{"compound": "L10 iron platinum", "method": "DFT-PBE", "density of electronic states g(E) within roughly 0.2 eV on either side of the Fermi level [states/eV per atom]": 0.624, "average Fermi velocity [10⁵ m/s]": 5.291, "DOS spin polarization near EF [%]": -35.65, "largest single-site spin moment (m_max) [μB]": 2.825, "measured": "ordered moment = 2.8 μB (for Fe, by neutron diffraction, on a bulk sample)"}
{"compound": "2H-tantalum disulfide", "space_group": "P6_3/mmc", "system": "sheet, 3 layers", "method": "r2SCAN+rVV10", "density of electronic states g(E) within roughly 0.2 eV on either side of the Fermi level [states/eV per atom]": 0.755}
{"compound": "CuBiOTe", "space_group": "P4/nmm", "system": "(100) surface, 6.0 Å film", "method": "DFT-r2SCAN", "remark": "doubtful", "density of electronic states g(E) within roughly 0.2 eV on either side of the Fermi level [states/eV per atom]": 0.148}
{"compound": "AlCu", "system": "(11-20) film, about 10 Å thick, with Sn for the outermost Al", "method": "LDA+SOC", "density of electronic states g(E) within roughly 0.2 eV on either side of the Fermi level [states/eV per atom]": 0.225}